{"formula": "monoclinic In2Al2PAs3", "sg": "Cm, no. 8", "xc": "PBEsol", "cell volume per atom [A^3/atom]": 24.6}
{"formula": "MnCr2Se4", "sg": "P-1", "case": "-1% biaxial strain in the (001) plane", "xc": "PET-OMat-S (machine-learned potential)", "remark": "doubtful", "cell volume per atom [A^3/atom]": 20.2}
{"formula": "ZrZnGa", "sg": "C2/m", "xc": "HSE06", "cell volume per atom [A^3/atom]": 17.2}
{"formula": "Nb2TeSe3", "sg": "P3m1", "xc": "HSE06+D3(BJ)", "cell volume per atom [A^3/atom]": 20.9}
{"formula": "gahnite (zinc aluminate)", "xc": "PET-MAD-S 1.6 (machine-learned potential)", "cell volume per atom [A^3/atom]": 9.4, "experimental value": "volume = 9.46 Å³/atom (diffraction)"}
{"formula": "cubic carbon ditelluride", "sg": "Pa-3, no. 205", "case": "pressure: 1.5 GPa", "xc": "r2SCAN+D3(BJ)", "cell volume per atom [A^3/atom]": 31.5}
{"formula": "orthorhombic SiS2", "sg": "Ibam", "case": "-2.25% uniaxial strain along [010]", "xc": "SevenNet-l3i5+D3(BJ) (machine-learned potential)", "cell volume per atom [A^3/atom]": 23.1, "experimental value": "unstrained SiS2 (Ibam): volume = 24.65 Å³/atom (diffraction)"}
{"formula": "rhombohedral molybdenum diboride", "case": "pressure: 2.5 GPa", "xc": "PBEsol", "cell volume per atom [A^3/atom]": 8.9, "experimental value": "MoB2 (P6/mmm) at ambient pressure: volume = 8.27 Å³/atom (diffraction)"}